{"formula": "ZnBeS2", "sg": "P3m1", "case": "(0001)-plane biaxial strain: -1.5%", "xc": "HSE06@PBE", "calculated band gap [eV]": 4.1}
{"formula": "ordered Ta0.5Nb0.5Re", "sg": "P2/m", "xc": "r²SCAN", "density of states within about 0.2 eV of the Fermi level [states/eV per atom]": 0.502, "mean Fermi velocity [10⁵ m/s]": 6.638}
{"formula": "SnTeClI", "sg": "Cm", "xc": "r²SCAN", "density of states within about 0.4 eV of the Fermi level [states/eV per atom]": 0.182}
{"formula": "zinc blende indium monoantimonide", "xc": "PBE+D3(BJ)", "volume [Å³ per atom]": 35, "observed": "volume 34.12 Å³/atom (diffraction)"}
{"formula": "VMnAs2Br2", "sg": "Pm", "case": "1 GPa", "xc": "GGA-PBEsol", "net magnetic moment [μB per atom]": 0.6}
{"formula": "SiGe", "sg": "R-3m", "case": "-1% biaxial strain in the (0001) plane", "xc": "GGA-PBEsol", "lattice constant a [Å]": 3.893, "lattice constant c [Å]": 19.30, "density [g/cm³]": 3.960, "mean distance to the nearest neighbour [Å]": 2.369, "shortest distance from Ge to its first shell of neighbours [Å]": 2.391, "longest distance from Ge to its first shell of neighbours [Å]": 2.460}
{"formula": "Al2YSi2", "sg": "P-3m1", "case": "[1-100] axis strained uniaxially by +2.4%", "xc": "r²SCAN", "mean transverse strain [%]": -0.649}
{"formula": "Y2InAlN4", "sg": "P3m1", "xc": "GGA-PBEsol", "remark": "doubtful", "hole mass (harmonic mean over directions) [m_e]": 0.439}